Calculations on Ni2Al3 in I4/mmm, No. 139 with DFT (r2SCAN) yield an enthalpy of formation of -0.53 eV/atom. As measured, Ni2Al3 (P-3m1) has a formation enthalpy of -282.42 kJ/mol (298 K).
With rVV10, we obtain for VCoSb in F-43m (spins parallel) a theoretical band gap Eg of 0.00 eV.
With r2SCAN+rVV10, we obtain for Sn2GeTe6 in P-3m1, No. 164 an electronic DOS in a window of about ±0.2 eV centered on the Fermi energy of 0.517 states/eV per atom.
Calculations on Cr3Si-type Ti3Pt (+1.5% [110]/[001] shear strain) with MEAM (force field) yield a strain energy of 0.394 meV atom⁻¹ and a shear stress τ of 0.512 GPa.
Calculations on NaCl-type terbium monotelluride (+2% (110) biaxial strain, out-of-plane dimension fixed) with LDA (VWN) yield a theoretical band gap Eg of 0.00 eV.
With RS-DDH, we obtain for MnC18N5H16O4 in P-1 a theoretical band gap Eg of 3.80 eV.
Calculations on NiTi in P31m with DFT (PBEsol) yield an electronic DOS in a window of about ±0.4 eV centered on the Fermi energy of 1.171 states/eV per atom and a max. atomic spin moment ms of 0.003 Bohr magnetons.
Calculations on Ba2Au2Zn in C2/m, No. 12 (+1.6% (001) biaxial strain, out-of-plane dimension fixed) with hybrid DFT (HSE06) yield a theoretical band gap Eg of 0.00 eV.
Calculations on C3Si7 in Cm, No. 8 ((001)-plane biaxial strain: +2.4%) with DFT (r2SCAN) yield a distance from carbon to the furthest atom in its first coordination sphere of 2.052 angstrom and an out-of-plane strain normal to (001) of -1.244 %.
Calculations on Mo2WCo5Ni4 in Pmm2, No. 25 (at p = 6 GPa) with DFT (r2SCAN) yield an electronic DOS in a window of about ±0.4 eV centered on the Fermi energy of 1.069 states/eV per atom.
Calculations on C14H16N2O6 in P-1, No. 2 (at p = 4 GPa) with HSE06+D3(BJ) yield a theoretical minimum direct band gap of 2.456 eV and a direction-averaged hole mass mh (harmonic mean) of 2.219 m_e.
With DFT (r2SCAN), we obtain for Fe2Ru9Cu in P4/mmm, No. 123 (remark: doubtful) an electronic DOS in a window of about ±0.4 eV centered on the Fermi energy of 1.011 states/eV per atom, a spin polarisation near the Fermi level of -4.56 % and a max. atomic spin moment ms of 2.711 Bohr magnetons.
Calculations on AgInGa5 in P4/mmm, No. 123 with DFT (r2SCAN) yield an atomic volume of 19.8 Å³/atom.
With PET-OMat-S (machine-learned potential), we obtain for Cr2Se3 (chromium(III) selenide) in P-31c, No. 163 ((0001)-plane biaxial strain: +1%) an atomic volume of 20.8 Å³/atom. Experiment gives unstrained Cr2Se3 (R-3) a volume of 19.49 Å³/atom (diffraction).
Calculations on Li2PbMnCl6 in P-1 (spins 120° spiral) with DFT (PBEsol) yield an average nearest-neighbor distance of 2.513 angstrom.
With DFT (PBEsol), we obtain for MgZn3Se3Te in Imm2, No. 44 an atomic volume of 24.7 Å³/atom.